NO₂F (C2/c) was studied in r2SCAN+rVV10, where its V/N equals 13 Å^3/atom.
the palladium arsenide PdAs₂ (Pnnm) was studied in DFT (r2SCAN), where its lowest principal value of ρe-ph at 300 K from the r2SCAN functional equals 16.16 μΩ-cm, its r2SCAN electrical resistivity anisotropy ratio (max/min) equals 1.28, its phonon-limited resistivity at 77 K from the Ziman formula (r2SCAN) equals 2.58 μΩ-cm, its r2SCAN phonon-limited TCR at 300 K equals 0.368 % per K, its Drude relaxation time at 300 K (r2SCAN) equals 22.7 fs and its unscreened plasma frequency ωp from the r²SCAN functional equals 3.50 eV.
Nb₄SnTi₄Pb₂Ba₄O₂₄ (P4̄2m) was studied in DFT (r2SCAN), where its V/N equals 13 Å^3/atom.
the barium nickel oxide Ba₃NiO₄ (I4/mmm) was studied in r2SCAN+rVV10, where its net spin moment equals 0.0 μB per atom.
Within DFT (r2SCAN), the palladium hafnium oxide PdHfO₄ (Cmmm) is found to have a bulk modulus B0 of 225 GPa.
Within DFT (r2SCAN), the terbium titanium oxide Tb₄Ti₃O₁₂ (P1̄) is found to have a bulk modulus B0 of 190 GPa.
intermetallic Zn₂GaAl (R3̄m) was studied in r2SCAN+rVV10, where its bulk modulus B0 equals 85 GPa.
Within hybrid DFT (HSE06), the indium antimonide InSb is found to have a V/N of 35 Å^3/atom. Measurements on it find a volume of 33.98 Å³/atom (diffraction).
Within Boltzmann equation in r2SCAN, SnNiZr half-Heusler is found to have a relative coherence contribution to the lattice thermal conductivity at 300 K (BTE, r2SCAN) of 1.00 %, a max/min LTC anisotropy at 300 K (DFT-r2SCAN + BTE) of 1.00, a 300 K lattice thermal conductivity (LTC) in the lowest-κ direction from r2SCAN Boltzmann transport calculations of 17.89 W m⁻¹ K⁻¹, a ⟨Γ/ω⟩ (phonon BTE, r2SCAN, 300 K) of 0.50 % and an orientationally averaged κ_lat at 300 K from r2SCAN of 17.89 W m⁻¹ K⁻¹. Measurements on it find a thermal conductivity of 9 W/(m K) (MgAgAs type, 298 K, approximate value).
Within r2SCAN+rVV10, TlHg3Cd3GeSb3Se12 (R3) is found to have a ΔEf of -0.4 eV/atom.
Ti3N5 (P4/nmm) was studied in DFT (r2SCAN), where its ρ equals 4.07 g/cm³, its formation energy with respect to competing phases equals 103 meV atom⁻¹, its E_coh equals 6.14 eV/atom and its electronic density of states at the Fermi level N(EF) equals 0.35 per eV per atom.
Within DFT (r2SCAN), the tantalum hydride Ta₂H₃ (Pn3̄m) is found to have a net spin moment of 0.0 μB per atom.